{"compound": "orthorhombic CuIr", "space_group": "No. 59", "method": "PBEsol", "bulk modulus B [GPa]": 246}
{"compound": "cubic GaB3P4", "space_group": "No. 215", "method": "PET-OMAD-S (machine-learned potential)", "bulk modulus B [GPa]": 136}
{"compound": "cubic CdZn3Li4As4", "space_group": "No. 215", "method": "PET-OMAD-S (machine-learned potential)", "bulk modulus B [GPa]": 56}
{"compound": "half-Heusler LiZnAs", "space_group": "F-43m", "method": "PET-OMAD-S (machine-learned potential)", "bulk modulus B [GPa]": 58}
{"compound": "trigonal AlRhNi", "space_group": "No. 156", "method": "PBEsol", "bulk modulus B [GPa]": 198}
{"compound": "Y3GaN4", "space_group": "P-4m2", "method": "PET-OMAD-S (machine-learned potential)", "bulk modulus B [GPa]": 121}
{"compound": "tetragonal Zn2SO", "space_group": "No. 115", "method": "PBEsol", "bulk modulus B [GPa]": 103}
{"compound": "bcc Cr", "system": "external pressure of 2 GPa", "method": "PBEsol", "bulk modulus B [GPa]": 293, "measured": "Cr (bcc, Im-3m) at ambient pressure: bulk modulus 162 GPa (single crystal, 300 K, adiabatic)"}
{"compound": "half-Heusler PtScSb", "method": "PET-OMAD-S (machine-learned potential)", "bulk modulus B [GPa]": 110}
{"compound": "rhombohedral BiTlS2", "space_group": "No. 166", "system": "external pressure of 2 GPa", "method": "PBEsol", "bulk modulus B [GPa]": 57, "measured": "BiTlS2 (R-3m): bulk modulus 37.65 GPa (powder, equation of state under pressure)"}
{"compound": "θ-CuAl2", "system": "external pressure of 3 GPa", "method": "PET-OMAD-S (machine-learned potential)", "bulk modulus B [GPa]": 116, "measured": "CuAl2 (I4/mcm) at ambient pressure: bulk modulus 117 GPa (powder, equation of state fit)"}
{"compound": "epsilon-TiH2", "method": "PET-MAD-S 1.6 (machine-learned potential)", "remark": "doubtful: it relaxed to a cell whose proportions differ from the given one's by over 8%", "bulk modulus B [GPa]": 116, "measured": "bulk modulus 142 GPa (powder, synchrotron X-ray diffraction to 90 GPa)"}